Simulation summary

r2SCAN meta-GGA gives tetragonal ordered Sc0.5In0.5N [P4/mmm, no. 123] an electron effective mass m* of 0.12 mₑ.
DFT (PBEsol) gives TaNbN2 [Pmm2] (at 6 GPa) a unit-cell parameter a of 2.850 angstrom, a b-axis lattice constant of 2.912 angstrom, a cell parameter along the c axis of 5.042 angstrom, a mass density of 11.98 g/cc, a mean nearest-neighbour distance of 2.196 angstrom and a shortest bond length from N to its first coordination sphere of 2.187 angstrom.
DFT (PBEsol) predicts that monoclinic IrPtNi2Si4 [Pm, no. 6] ((100)-plane biaxial strain: +1.2%) has a longest Ni bond length in the first coordination shell of 2.907 angstrom and an out-of-plane strain normal to (100) of -0.887 %.
PET-MAD-S 1.6 (machine-learned potential) predicts that orthorhombic Ba2OI2 [Cmmm, no. 65] (uniaxial [010] strain of -1%) has a V/N of 34.6 Å³/atom.
DFT (PBEsol) gives SrCaZr2O6 [I-42m] (+1% uniaxial strain along [001]) a strain-induced change in total energy of 1.257 meV atom⁻¹ and an axial stress under uniaxial loading (tensile positive) of 3.144 GPa.
PBE+D3(BJ) predicts that orthorhombic TaWMo2Se8 [Pmm2, no. 25] ((010)-plane biaxial strain: +3%) has a unit-cell parameter a of 3.417 angstrom, a b-axis lattice constant of 12.49 angstrom, a cell parameter along the c axis of 5.926 angstrom, a mass density of 7.802 g/cc, a mean nearest-neighbour distance of 2.560 angstrom and a shortest bond length from W to its first coordination sphere of 2.555 angstrom.
PBE+D3(BJ) gives rhombohedral ZnGeN2 (zinc germanium nitride) [R3m, no. 160] (lattice fixed to that of ZnSiN2) a minimum optical phonon frequency ω_min at the Γ point (imaginary modes negative) of 102.0 cm-1.
DFT (PBEsol) predicts that HfZrNb2N4 [P2/m] (-0.8% biaxial strain in the (001) plane) has a V/N of 10.9 Å³/atom.
DFT (PBEsol) gives cubic calcium titanate [Pm-3m, no. 221] a theoretical smallest direct gap of 2.307 eV. When CaTiO3 (orthorhombic perovskite, Pnma) is measured, the smallest direct gap is 3.5 eV (Gamma-Gamma, approximate).
DFT (PBE) gives hexagonal LaCu2 [P6/mmm, no. 191] a minimum optical phonon frequency ω_min at the Γ point (imaginary modes negative) of 111.5 cm-1.
DFT (PBEsol) gives tetragonal KCdSb [P4/nmm, no. 129] ((001)-plane biaxial strain: -3%) (remark: doubtful: the k-mesh, or the interpolation on it, may be too coarse) a minimum optical phonon frequency ω_min at the Γ point (imaginary modes negative) of 34.13 cm-1.
DFT (PBEsol) gives simple cubic Se [Pm-3m] (at 4.5 GPa) a V/N of 20.6 Å³/atom. When Se (P21/c) at ambient pressure is measured, the volume is 30.28 Å³/atom (diffraction).
PBE+D2 predicts that CuAlCl2Br2 [Cm] has a theoretical smallest direct gap of 1.572 eV. As measured, CuAlCl2Br2 (alloy, P-42c) has an optical gap of 4.39 eV (diffuse reflectance onset).
MACE-MPA-0 (machine-learned potential) predicts that cubic TlPbBr3 [Pm-3m, no. 221] has an enthalpy of formation of -0.98 eV atom⁻¹.
PBE+D3(BJ) gives trigonal Al4TeSeS2 [P3m1, no. 156] (uniaxial [11-20] strain of +2%) a strain-induced change in total energy of 2.372 meV atom⁻¹ and an axial stress under uniaxial loading (tensile positive) of 1.620 GPa.
PET-OMat-S (machine-learned potential) gives Sn2S3Se [Ima2] (+1% biaxial strain in the (001) plane) a strain-induced change in total energy of 1.190 meV atom⁻¹ and an average in-plane stress (σxx + σyy)/2 (tensile > 0) of 0.748 GPa.
DFT (PBEsol) predicts that tetragonal Ti2CdN2 [P4mm, no. 99] (pressurized to 10 GPa) has a V/N of 14.5 Å³/atom.
CHGNet 0.3.0 (machine-learned potential) predicts that orthorhombic NbVO4 [Cmmm, no. 65] has a V/N of 11.6 Å³/atom.
vdW-DF-C09 predicts that tetragonal Ag2InN2I [I-4m2, no. 119] has a density of states within about 0.2 eV of the Fermi energy of 0.337 states/eV per atom.
DFT (PBE) predicts that orthorhombic ordered W0.5Mo0.5N [Pmm2, no. 25] (+4.5% (010) biaxial strain, out-of-plane dimension fixed) has a total density of states (TDOS) at EF of 0.624 states/eV per atom, a Fermi velocity averaged over the Fermi surface of 4.500 10⁵ m/s, a strain-induced change in total energy of 90.10 meV atom⁻¹ and an average in-plane stress (σxx + σyy)/2 (tensile > 0) of 28.18 GPa.
MACE-MPA-0 (machine-learned potential) predicts that Pb2TiSnO6 [Fm-3m] (+1% uniaxial strain along [110]) has a strain-induced change in total energy of -0.182 meV atom⁻¹ and an axial stress under uniaxial loading (tensile positive) of 0.547 GPa.
DFT (PBEsol) predicts that cubic AuGa3 [Pm-3n, no. 223] (remark: doubtful) has a density of states within about 0.2 eV of the Fermi energy of 0.410 states/eV per atom.
DFT (PBEsol) predicts that monoclinic Pd3Co5Si8 [Cm, no. 8] (uniaxial [100] strain of +3%) has a density of states within about 0.4 eV of the Fermi energy of 0.357 states/eV per atom.
GFN1-xTB (tight binding) gives trigonal ordered Ge0.875Sn0.125 [P3m1, no. 156] a B0 of 67 GPa.
DFT (PBEsol) predicts that Fe2Co [R32] (-2.25% biaxial strain in the (0001) plane) has a density of states within about 0.2 eV of the Fermi energy of 1.377 states/eV per atom and an average in-plane stress (σxx + σyy)/2 (tensile > 0) of -17.26 GPa.
PBE+D3 predicts that rhombohedral Sb [R-3m] (at 6 GPa) has a V/N of 27.5 Å³/atom. As measured, Sb (R-3m) at ambient pressure has a volume of 30.20 Å³/atom (diffraction).
DFT (PBEsol) gives LaSc2S4I [P4/mmm] a B0 of 54 GPa.
DFT-LDA predicts that orthorhombic GaAlPSb [Pmm2, no. 25] has a minimum optical phonon frequency ω_min at the Γ point (imaginary modes negative) of 73.94 cm-1.
DFT (PBE) predicts that trigonal Al3AsSb2 [P3m1, no. 156] (+3% (11-20) biaxial strain, out-of-plane dimension fixed) has a minimum optical phonon frequency ω_min at the Γ point (imaginary modes negative) of 50.03 cm-1.
DFT (PBEsol) predicts that a freestanding sheet of TiPtSTe3 (biaxial in-plane strain ε = +0.75%) (remark: doubtful) has a density of states within about 0.2 eV of the Fermi energy of 0.235 states/eV per atom.
DFT-LDA gives monoclinic NaGaSi2O6 [C2/c, no. 15] (+2.25% strain along the [100] axis, no transverse cell relaxation) a theoretical band gap of 3.86 eV.
r2SCAN meta-GGA gives trigonal NbMoN2 [P-3m1, no. 164] ((10-10)-plane biaxial strain: +2.4%) a density of states within about 0.2 eV of the Fermi energy of 0.424 states/eV per atom, a Fermi velocity averaged over the Fermi surface of 5.570 10⁵ m/s, a strain-induced change in total energy of 25.32 meV atom⁻¹ and an average in-plane stress (σxx + σyy)/2 (tensile > 0) of 15.60 GPa.